| Compound | Space group | Method | Remark | Result | measured |
|---|---|---|---|---|---|
| neodymium zirconium oxide (Nd₂Zr₂O₇) | Fd3̄m, cubic | PET-OMat, harmonic, on a structure that the potential relaxed and DFT didn't | without LO-TO splitting | highest optical phonon frequency at Γ 727 1/cm | - |
| orthorhombic gadolinium ferrite | - | LAK, under hydrostatic pressure | - | bulk modulus B 179 GPa | bulk modulus 182 GPa (GdFeO3-type perovskite, isothermal, from high-pressure compression) |
| Cu2CoSnS4 | I-42m | vdW-DF2 | - | calculated band-gap energy 0.07 eV | - |
| rock-salt rubidium bromide | Fm3̄m, cubic | r2SCAN+D3 | of the electrons alone, at long wavelengths | refr. index 1.56; refractive index anisotropy (Δn) 0.000 | refractive index 1.525 (at 10000 nm) |
| NbIr | P4/mmm | OFR2 | - | elastic constant C33 471 GPa; elastic constant C44 137 GPa; elastic constant C66 49.3 GPa | - |
| BaFe₂Se₃ | Pnma, orthorhombic | r2SCAN+rVV10 | in its own antiferromagnetic order | net spin moment 0.00 μ_B/atom | - |
| α-tungsten monoboride | - | AM05 | - | bulk modulus B 368 GPa | bulk modulus 381 GPa (powder, radial X-ray diffraction in a diamond anvil cell to 36 GPa) |
| diantimony trioxide (Sb₂O₃) | Fd3̄m, cubic | r2SCAN+rVV10, corrected for spin-orbit coupling | - | heat of formation -1.43 eV/atom | formation enthalpy -708.8 kJ/mol (cubic, 298 K) |
| YAG (yttrium aluminum garnet) | - | vdW-DF3-opt2 | - | elastic constant C33 318 GPa; elastic constant C44 108 GPa; elastic constant C66 108 GPa | C44 115 GPa (ultrasonic velocities) |
| ZrSiS | P4/nmm | HSE06 | the same as without the splitting, since it is a metal in HSE06 | highest zone-centre mode frequency (LO/TO splitting included) 345 1/cm | - |
| K₂Ca(CO₃)₂ | R3̄m, rhombohedral | PBEsol | - | calculated min. direct gap 4.42 eV | - |
| Cs₂Cd₃Te₄ | Ibam, orthorhombic | revPBE+D3 | - | volume per atom 37.6 Å3/atom | volume 37.08 Å³/atom (diffraction) |
| EuCdGeS₄ | Ama2, orthorhombic | vdW-DF-cx | - | m_spin(Eu) 6.72 Bohr magnetons | - |
| Fe₇C₃ | Pnma, orthorhombic | HSE06+D3 | - | lattice parameter a 4.692 Å; lattice parameter b 6.905 Å; lattice constant c 11.882 Å | a = 4.537, b = 6.892, c = 11.913 Å (diffraction, on the paper's own axes) |
| zinc tin antimonide (ZnSnSb₂) | I4̄2d, tetragonal | r2SCAN0 | - | heat of formation -0.17 eV/atom | - |
| molybdenum (Mo) | Im3̄m, cubic | LDA | - | elastic constant C33 518 GPa; elastic constant C44 108 GPa; elastic constant C66 108 GPa | C44 110 GPa (single crystal, 293 K, ultrasonic) |